NaCdBi (space group F-43m); SCAN+rVV10; calculated band gap: 0.00 eV
beta-MoGe2 (space group I4/mmm), under uniaxial strain of +0.8% in the [001] direction; OFR2; volume: 15.0 Å³ per atom [lab value: unstrained MoGe2 (Pnma): volume 15.65 Å³/atom (diffraction)]
Ge4S7Te (space group Pm); r²SCAN+D3(BJ); mean distance from the Ge site to its first shell of neighbours: 2.426 Å
Al3YO6 (space group R-3); r2SCAN meta-GGA; hole mass (harmonic mean over directions): 1.393 m_e; highest zone-centre vibration of the computed cell: 723.4 cm⁻¹